Computed values

Within HSE06, monoclinic AgCdAlS3 (space group Cm) is found to have a mean atomic volume of 22.8 Å^3/atom.
zinc-blende HgTe (-0.5% uniaxial strain parallel to [110]) was studied in PET-MAD-S 1.6 (machine-learned potential), where its mean atomic volume equals 35.5 Å^3/atom. When unstrained HgTe (F-43m) is measured, the volume is 33.70 Å³/atom (diffraction).
Within PET-OMat-S (machine-learned potential), trigonal CrHfAs2 (space group P-3m1) (biaxially strained by -2% in the (0001) plane) is found to have a mean atomic volume of 18.1 Å^3/atom.
Within HSE06, orthorhombic CoGe2 (space group Cmce) (biaxially strained by +1.5% in the (001) plane) is found to have a mean atomic volume of 14.2 Å^3/atom.
Within HSE06+D3, rhombohedral PtN2O2 (space group R-3m) (biaxially strained by +3% in the (0001) plane) is found to have a mean atomic volume of 14.3 Å^3/atom.
orthorhombic I4BrF3 (space group Imm2) was studied in PBEsol+D3, where its mean atomic volume equals 26.1 Å^3/atom.
α-LiIO3 (biaxially strained by +0.8% in the (0001) plane) was studied in r2SCAN, where its mean atomic volume equals 13.5 Å^3/atom. In experiments on unstrained LiIO3 (P63), the volume is 13.44 Å³/atom (diffraction).
Ga3AlN2As2 (space group P3m1) was studied in PBEsol, where its mean atomic volume equals 16.3 Å^3/atom.
Within PBEsol, monoclinic MoZn (space group P21/m) is found to have a mean atomic volume of 14.4 Å^3/atom.
Within r2SCAN, β-WB (+1.2% uniaxial strain parallel to [010]) is found to have a mean atomic volume of 10.4 Å^3/atom. When unstrained WB (I41/amd) is measured, the volume is 10.27 Å³/atom (diffraction).
rhombohedral AlCl3 (space group R-3) (pressure: 3 GPa) was studied in rVV10, where its mean atomic volume equals 20.3 Å^3/atom. In the lab, AlCl3 (C2/m) at ambient pressure shows a volume of 22.09 Å³/atom (diffraction).
monoclinic Hg3ZnS3Se (space group Pm) was studied in HSE06, where its mean atomic volume equals 25.1 Å^3/atom.